DFT results

NiV2Te2O10 [P-1] / a symmetry test for piezoelectricity / largest harvesting figure e31,f²/ε: 0.0 GPa / hydrostatic piezoelectric coefficient: 0.0 pC/N / largest piezoelectric shear coefficient: 0.0 pC/N / largest coupling of a shear thickness vibration: 0.0 %
Mg2CdTe3 [Cc] / hybrid DFT (HSE06) / computed least direct gap: 2.64 eV / computed band gap with spin-orbit coupling: 2.36 eV / density: 4.39 g/cm³ / energy above competing phases: 3 meV/atom
YNi2Ge2 [I4/mmm] / r²SCAN+rVV10 / ratio of the second-greatest to the greatest of the three principal plasma energies: 0.77 / share of sunlight that a flat surface absorbs: 44 % / transmittance of daylight through a film 10 nm thick: 40 % / plasmonic quality −ε1/ε2 at 633 nm: 0.00 / reflectance at 633 nm: 40 % / contrast of the reflectance between polarisations at 633 nm: 14 points
(201)-oriented LuMnSi surface [Pnma] / DFT (r2SCAN) / surface energy: 1.67 J/m2
ilmenite NaSbO3 [R-3] / optB86b-vdW / formation energy: -1.72 eV/atom
InV2O5 [C2/c], temperature: 300, grain: 50 / Boltzmann equation in r²SCAN (remark: without scattering by electrons or spins) / mean lattice thermal conductivity at 300 K by the Boltzmann equation in r2SCAN: 6.73 W/(m K) / lattice thermal conductivity in its worst direction at 300 K by the Boltzmann equation in r2SCAN: 5.83 W/(m K) / ratio of the best direction's lattice thermal conductivity to the worst's at 300 K by the Boltzmann equation in r2SCAN: 1.25 / mean lattice thermal conductivity in r2SCAN at 300 K in grains of 50 nm: 4 W/(m K)
MgScAlO4 [R3m] / hybrid DFT (HSE06) / computed band gap: 6.12 eV
(110)-oriented Ba2Al3Ge surface [Pmm2] / DFT (r2SCAN) / surface energy: 0.77 J/m2
In4AsP3 [Amm2] / hybrid DFT (HSE06) / computed least direct gap: 1.05 eV / computed band gap with spin-orbit coupling: 0.99 eV / density: 4.94 g/cm³ / energy above competing phases: 6 meV/atom
RbZn4P3 [P4/mmm] / hybrid DFT (HSE06) / complexity factor of the holes in HSE06: 3.4 / hole mass in HSE06, in the lightest direction: 0.50 mₑ / hole mass in HSE06, in the heaviest direction: 9.40 mₑ / least vertical distance from the holes' band to the next, near its edge, in HSE06: 0.02 eV / assured complexity factor of the holes in HSE06: 3.4 / assured density-of-states mass of the holes in HSE06: 1.64 mₑ
(110)-oriented TiW5 surface [Cmmm] / DFT (r2SCAN) / work function: 4.03 eV
WSe2 [R3m] / HSE06+D3 / volume: 19.0 Å³/atom [lab value: WSe2 (P63/mmc): volume 20.26 Å³/atom (diffraction)]
Mo4N3 [Imm2] / linear response in r²SCAN / electron-phonon coupling λ: 0.81
MgZnTe2 [P-4m2] / DD-r²SCANH with spin-orbit coupling / excess of the least direct gap over the band gap by DD-r2SCANH: 0.00 eV
MnTi3Se6 [R-3] / Boltzmann equation in r²SCAN / share of the lattice thermal conductivity that is tunnelling between modes at 300 K by the Boltzmann equation in r2SCAN: 10.05 % / mean width of the phonons, as a share of their frequency, in r2SCAN at 300 K: 3.3 %
LaCu2Ge2 [I4/mmm] / DFT (r2SCAN) / resistivity at 300 K of a square wire 8 nm wide in r2SCAN, with any correction for spin-orbit coupling: 25.7 μΩ cm / Drude lifetime of the electrons at 300 K in r2SCAN, with any correction for spin-orbit coupling: 12.8 fs / phonon-limited resistivity at 77 K by Ziman's formula in r2SCAN, with any correction for spin-orbit coupling: 2.70 μΩ cm / plasma energy in r2SCAN, with any correction for spin-orbit coupling: 5.08 eV / rise of the phonon-limited resistivity with temperature at 300 K: 0.354 % per K / ratio of the highest to the lowest resistivity by direction in r2SCAN, with any correction for spin-orbit coupling: 1.26